Computed values

With DFT-LDA, we obtain for Ni2TiIn (space group Fm-3m) (compare: mixture) a V0 (LDA) of 13.30 Å3/atom and an E_f (LDA) of -0.405 eV per atom. In experiments on it, the formation enthalpy is -114 kJ/mol (by high-temperature direct reaction calorimetry).
Calculations on ZrSi2O6 (space group C2/c) (compare: mixture) with DFT-LDA yield a V0 (LDA) of 12.53 Å3/atom and an E_f (LDA) of -3.314 eV per atom.
With DFT-LDA, we obtain for spinel Sn3N4 (compare: elements) a V0 (LDA) of 12.90 Å3/atom and an E_f (LDA) of -0.081 eV per atom.
With DFT-LDA, we obtain for AlTa4C3 MAX phase (compare: mixture) a V0 (LDA) of 12.37 Å3/atom and an E_f (LDA) of -0.661 eV per atom. Experimentally, it has a volume of 12.64 Å³/atom (293 K, diffraction).
With DFT-LDA, we obtain for Rh6SrAs4 (space group P-6m2) (compare: mixture) a V0 (LDA) of 15.20 Å3/atom and an E_f (LDA) of -0.667 eV per atom. Experiment gives Rh6SrAs4 (P-6m2) a volume of 15.66 Å³/atom (diffraction).
With DFT-LDA, we obtain for Hf2YN3 (space group P-3m1) (compare: mixture) a V0 (LDA) of 11.92 Å3/atom and an E_f (LDA) of -2.133 eV per atom.
Calculations on RhMoP (space group Pnma) (compare: mixture) with DFT-LDA yield a V0 (LDA) of 13.11 Å3/atom and an E_f (LDA) of -0.706 eV per atom.
With DFT-LDA, we obtain for PbNi2Sc2 (space group Cmmm) (compare: mixture) a V0 (LDA) of 16.89 Å3/atom and an E_f (LDA) of -0.547 eV per atom.
Calculations on NbAu (space group Cmme) (compare: elements) with DFT-LDA yield a V0 (LDA) of 16.77 Å3/atom and an E_f (LDA) of -0.150 eV per atom.
Calculations on Zr4N3 (space group C2/m) (compare: mixture) with DFT-LDA yield a V0 (LDA) of 13.29 Å3/atom and an E_f (LDA) of -1.893 eV per atom.
Calculations on CuBeGaSe3 (space group Cm) (compare: mixture) with DFT-LDA yield a V0 (LDA) of 19.22 Å3/atom and an E_f (LDA) of -0.551 eV per atom.
With DFT-LDA, we obtain for AlZnAg6 (space group P-6m2) (compare: mixture) a V0 (LDA) of 15.49 Å3/atom and an E_f (LDA) of -0.078 eV per atom.